First-principles data

cubic RhNiBa$_{2}$O$_{6}$ (Fm$\bar{3}$m, cubic) by r²SCAN+U => largest local moment 1.71 μ_B, saturation magnetisation μ_0M_s 0.00 T, magnetic energy difference ΔE = E$_{other}$ − E$_{FM}$ (lowest-energy other order) -2 meV per magnetic atom
trigonal Mn$_{2}$Zr$_{2}$N (P$\bar{3}$m1, trigonal) by r²SCAN+rVV10 => largest local moment 3.84 μ_B, saturation magnetisation μ_0M_s 0.00 T, absolute value of the spin polarization at E$_{F}$ 0.0 %, magnetic energy difference ΔE = E$_{other}$ − E$_{FM}$ (lowest-energy other order) -80 meV per magnetic atom
EuSiO3 (Pm-3m) by PBE => largest local moment 6.67 μ_B, saturation magnetisation μ_0M_s 1.55 T, absolute value of the spin polarization at E$_{F}$ 95 %, magnetic energy difference ΔE = E$_{other}$ − E$_{FM}$ (lowest-energy other order) 6 meV per magnetic atom
Gd2OsO7 (Cmcm) by r2SCAN => largest local moment 6.86 μ_B, saturation magnetisation μ_0M_s 0.00 T, magnetic energy difference ΔE = E$_{other}$ − E$_{FM}$ (lowest-energy other order) -4 meV per magnetic atom
monoclinic NiNa$_{2}$N (P2/c, monoclinic) by r2SCAN => largest local moment 0.48 μ_B, saturation magnetisation μ_0M_s 0.00 T, magnetic energy difference ΔE = E$_{other}$ − E$_{FM}$ (lowest-energy other order) -3 meV per magnetic atom
GdIr2Be2 (I4/mmm) by r2SCAN => largest local moment 7.07 μ_B, saturation magnetisation μ_0M_s 0.00 T, absolute value of the spin polarization at E$_{F}$ 0.0 %, magnetic energy difference ΔE = E$_{other}$ − E$_{FM}$ (lowest-energy other order) -6 meV per magnetic atom
hexagonal MnZrGe (P$\bar{6}$2m, hexagonal) by r2SCAN => largest local moment 3.50 μ_B, saturation magnetisation μ_0M_s 0.65 T, absolute value of the spin polarization at E$_{F}$ 1 %, magnetic energy difference ΔE = E$_{other}$ − E$_{FM}$ (lowest-energy other order) 96 meV per magnetic atom
KCeGeSe4 (P21) by r2SCAN => largest local moment 1.02 μ_B, saturation magnetisation μ_0M_s 0.06 T, magnetic energy difference ΔE = E$_{other}$ − E$_{FM}$ (lowest-energy other order) -3 meV per magnetic atom
triclinic CoNiCs$_{3}$O$_{5}$ (P1, triclinic) by r²SCAN+U => largest local moment 2.85 μ_B, saturation magnetisation μ_0M_s 0.05 T, magnetic energy difference ΔE = E$_{other}$ − E$_{FM}$ (lowest-energy other order) -133 meV per magnetic atom
ZnV2O4 (Fd-3m) by r2SCAN => largest local moment 1.44 μ_B, saturation magnetisation μ_0M_s 0.00 T; vs observed: ordered moment = 0.65 μB (for V, in the slightly tetragonal phase below 51 K, at 1.8 K, by neutron diffraction, on a powder)
Li5Yb2PbBi2 (I4mm) by r²SCAN+rVV10 (remark: the magnetic order is undecided) => largest local moment 0.19 μ_B, saturation magnetisation μ_0M_s 0.00 T, absolute value of the spin polarization at E$_{F}$ 0.0 %, magnetic energy difference ΔE = E$_{other}$ − E$_{FM}$ (lowest-energy other order) -1 meV per magnetic atom
hexagonal Pt$_{3}$K$_{2}$ (P6$_{3}$/mmc, hexagonal) by r²SCAN+rVV10 => largest local moment 0.31 μ_B, saturation magnetisation μ_0M_s 0.00 T, absolute value of the spin polarization at E$_{F}$ 0.0 %, magnetic energy difference ΔE = E$_{other}$ − E$_{FM}$ (lowest-energy other order) -1 meV per magnetic atom
orthorhombic VNa$_{2}$F$_{4}$ (Cmmm, orthorhombic) by r²SCAN+U => largest local moment 2.25 μ_B, saturation magnetisation μ_0M_s 0.00 T, magnetic energy difference ΔE = E$_{other}$ − E$_{FM}$ (lowest-energy other order) -5 meV per magnetic atom
trigonal Mg$_{2}$GdP$_{2}$ (P$\bar{3}$m1, trigonal) by r2SCAN => largest local moment 7.10 μ_B, saturation magnetisation μ_0M_s 0.00 T, absolute value of the spin polarization at E$_{F}$ 0.0 %, magnetic energy difference ΔE = E$_{other}$ − E$_{FM}$ (lowest-energy other order) -13 meV per magnetic atom
tetragonal CrAlNaF$_{6}$ (P4$_{2}$nm, tetragonal) by r²SCAN+U (remark: the magnetic order is undecided) => largest local moment 3.20 μ_B, saturation magnetisation μ_0M_s 0.44 T, magnetic energy difference ΔE = E$_{other}$ − E$_{FM}$ (lowest-energy other order) 0.0 meV per magnetic atom
NiAs-type FeS (P63/mmc) by r2SCAN => largest local moment 3.25 μ_B, saturation magnetisation μ_0M_s 0.00 T, absolute value of the spin polarization at E$_{F}$ 0.0 %, magnetic energy difference ΔE = E$_{other}$ − E$_{FM}$ (lowest-energy other order) -141 meV per magnetic atom; vs observed: ordered moment = 4 μB (NiAs type, for Fe)